According to HSE06@PBE, Zn4S2SeTe in P3m1 (uniaxial strain ε = +3% along [0001]) has a calculated E_g (direct) of 0.994 eV. At the rev-vdW-DF2 level, ReNbS2Te2 in Pmn21 (ε_biax = +1.2% in the (001) plane) shows an atomic volume of 22.4 Å³/atom. According to DFT-PBEsol, ordered Zr0.5Ti0.5N in P4/mmm (uniaxial strain ε = -1% along [001]) has a DOS within ~0.2 eV of E_F of 0.394 states/eV per atom, an average v_F of 7.697 10⁵ m/s, a strain energy of 2.190 meV/atom and a σ (uniaxial, tension positive) of -6.204 GPa. According to DFT-PBEsol, SnZrSr2O6 in I4/m has a structural energy difference relative to the Amm2 form of -50.16 meV/atom. According to DFT-PBE, HgSr2B2O6 in R-3m (lattice fixed to that of Ba2HgB2O6) has a m_e* of 0.35 mₑ. According to DFT-PBEsol, ordered Zr0.25Hf0.75Si in Cmc21 has a ΔH_f of -0.93 eV per atom. According to SCAN, AgBSi in P63/mmc has a DOS within ~0.2 eV of E_F of 0.143 states/eV per atom. According to PET-OMat-S (machine-learned potential), ordered Si0.5Ge0.5 in P63/mmc has an atomic volume of 18.4 Å³/atom. At the DFT-PBE level, H2PbNi2As2O10 in C2/m (remark: not the ground state) shows an atomic volume of 11.6 Å³/atom. At the DFT-PBEsol level, cubic GaSb shows an isotropic shear modulus μ (Hill approximation) of 30.50 GPa, a polycrystalline Young's modulus (Hill) of 76.24 GPa, a C11 of 79.96 GPa, a C12 of 36.23 GPa, a C44 of 38.12 GPa and a Voigt-Reuss-Hill Poisson ratio ν_VRH of 0.250. In the lab, it shows a shear modulus of 34.2 GPa (isotropic average of measured elastic constants), a Young's modulus of 88 GPa (zincblende, isotropic polycrystal average), a C11 of 88.34 GPa (cubic), a C12 of 40.4 GPa (ZnS type, single crystal, adiabatic), a C44 of 43.3 GPa (zincblende, single crystal) and a Poisson's ratio of 0.3 (sphalerite). At the DFT-PBEsol level, HfSi2N4 in P21/m shows a crystal density of 5.641 g/cc, a mean nearest-neighbour (NN) spacing of 1.780 Å, a cell parameter a of 7.837 Å, a cell length b of 3.051 Å, a lattice constant c of 7.897 Å and a β angle of the conventional unit cell of 115.0 °. According to mBJ, θ-Al2O3 in C2/m (uniaxial strain ε = +1% along [001]) has a harmonic average of the effective mass of holes over crystal directions of 3.889 mₑ. According to DFT-r2SCAN, VAlO3 in R-3 (remark: doubtful: it includes the strain energy of another functional's geometry) has a structural energy difference relative to the R32 form of -19.85 meV/atom. According to DFT-PBE, orthorhombic TiNiSi in Pnma (at 3 GPa) has a maximum distance from Ti to its first-shell neighbors of 2.883 Å and a ΔV/V of -1.653 %. According to r2SCAN+D3(BJ), CuSe2O5 in C2/c (+1.5% biaxial (010) strain at constant perpendicular cell length) (remark: not the ground state; doubtful) has a magnetization M of 0.12 μ_B/atom. At the DFT (LDA) level, BiRb3Cl6 in Fm-3m shows a ΔH_f of -1.68 eV per atom.